Computed values

rhombohedral NaUO₃F in R3m, #160
functional: the Bethe-Salpeter equation (on r2SCAN's bands)
binding energy of the lowest singlet exciton by the Bethe-Salpeter equation: 0.999 eV
height of the first bright exciton above the lowest singlet: 0.000 meV
total oscillator strength of the first bright exciton: 0.71 per nm³
height of the lowest singlet exciton above the lowest triplet: 37.9 meV

tetragonal BaNi2As2 in I4/mmm
functional: r2SCAN, from the Fermi surface
mean plasma frequency: 4.55 eV
measured: plasma energy 4.67 eV (single crystal, in the basal plane, 300 K, reflectance)

tetragonal SrRhGe₃ in I4mm, #107
functional: r2SCAN
net moment: 0.00 μB per atom

rhombohedral BeB₂C in R3̄m, #166
functional: time-dependent LDA
main peak of electron energy loss by TDDFT: 23.6 eV

hexagonal Nb₃SiB₅ in P6̄2m, #189
functional: r2SCAN
energy of formation: -0.47 eV per atom

orthorhombic BeHI in Pna2₁, #33
functional: r2SCAN
change of the mean refractive index with pressure: 46.77 10⁻³ per GPa
largest stress-optic coefficient: 15.46 per TPa
largest acousto-optic figure of merit for longitudinal sound: 51.67 10⁻¹⁵ s³/kg
largest Brillouin figure n⁷p²/ρv: 745.8 10⁻⁹ m² s/kg

monoclinic sodium hexachlorozirconate in P2₁/c, #14
functional: HSE06
calculated least direct gap: 4.95 eV

NaCrSnS4 in Pm
functional: r2SCAN, averaged at 300 K
mean hole mass: 1.16 mₑ

rhombohedral Ba₂HgWO₆ in R3̄, #148
functional: DD-r2SCANH with spin-orbit coupling
calculated band gap: 4.01 eV

RbNa2BP2 in I4/mmm
functional: a fit to the RPA's screening (on r2SCAN's bands)
inverse range of the screening: 1.10 Å⁻¹

cubic CoAl₂ in Fm3̄m, #225
functional: PBEsol
density: 4.26 g/cm³
states at Fermi level: 0.65 per eV per atom

orthorhombic lithium gallate in Pna2₁, #33
functional: r2SCAN
density: 4.21 g/cm³
energy above competing phases: -87 meV/atom
cohesive energy: 4.74 eV/atom
measured: density 4.19 g/cm³ (orthorhombic, class 2mm)

LiH in P63/mmc
functional: r2SCAN+rVV10
energy of formation: -0.45 eV per atom
measured: LiH (NaCl type, Fm-3m): formation enthalpy -91 kJ/mol (298 K)

trigonal NaBaCu₂As₂ in P3̄m1, #164
functional: r2SCAN+rVV10
energy of formation: -0.60 eV per atom

tetragonal MoGaB in I4₁/amd, #141
functional: r2SCAN
net moment: 0.00 μB per atom

tetragonal Li₆Zr₂Pt₄Cd₃ in I4/mmm, #139
functional: PBEsol
calculated band gap: 0.00 eV

tetragonal LuGaAl₂ in P4/mmm, #123
functional: r2SCAN
volume: 17.9 Å³ per atom

K3CuMo2O8 in P21/c
functional: HSE06
calculated least direct gap: 3.29 eV

CdZnAs4 in F222
functional: r2SCAN+rVV10
density: 5.76 g/cm³
energy above competing phases: 29 meV/atom
cohesive energy: 2.68 eV/atom

orthorhombic YRu₂B₂ in Fddd, #70
functional: r2SCAN, Reuss's bound at 300 K
Reuss bulk modulus at 300 K by r2SCAN: 184.4 GPa

hexagonal BaIr₂In₉ in P6/mmm, #191
functional: r2SCAN
calculated band gap: 0.00 eV

Mg3GeSe4 in R3m
functional: r2SCAN+rVV10
mean mass of the heavier carrier: 0.22 mₑ

monoclinic potassium hydroxide in P2₁/c, #14
functional: HSE06
volume: 14.2 Å³ per atom
measured: volume 14.04 Å³/atom (diffraction)

hexagonal ThAuIn in P6̄2m, #189
functional: r2SCAN
density: 12.23 g/cm³
energy above competing phases: 48 meV/atom
cohesive energy: 4.60 eV/atom
states at Fermi level: 0.42 per eV per atom